compound; space group; case; functional; volume [Å³/atom]; experiment
Na4H2O2BrCl; Pm; -1% uniaxial strain along [010]; LDA; 14.6; -
3R-CuAlO2; -; -; rigid-ion Morse (force field); 9.8; volume 10.04 Å³/atom (diffraction)
VTiGe; No. 189; -; PBEsol; 14.8; -
CaAuZn2Sn; No. 42; -; r2SCAN; 21.4; -
Sb2Se5; Fdd2; -; PBEsol; 38.3; -
Ti5Mo3; No. 123; -; LDA; 15.3; -
Zn3Pb3Se5Te; No. 156; -; PET-OMAD-S (machine-learned potential); 29.7; -
SnSi2Ge3; No. 44; -; PBEsol; 23.4; -
MoB3; No. 166; -; PET-OMAD-S (machine-learned potential); 9.1; -
NiCuSb2; No. 164; biaxially strained by -2% in the (11-20) plane; r2SCAN; 17.8; unstrained NiCuSb2 (P-3m1): volume 18.26 Å³/atom (diffraction)
ordered Mg0.5Zn0.5S0.75Te0.25; No. 156; at 4 GPa; LDA; 21.1; -
Sr3CaS4; Cmmm; -; AM05; 26.0; -
TeAsBr; P3m1; -; r2SCAN+D4; 28.9; -
ordered Ge0.5Si2.5N4; No. 216; under uniaxial strain of -1.6% in the [111] direction; r2SCAN+D3(BJ)-ATM; 8.3; -
Co2AlSi2; P-3m1; -; PBEsol; 12.0; -
Ra2ZnSeO6; No. 225; -; HSE06; 13.3; -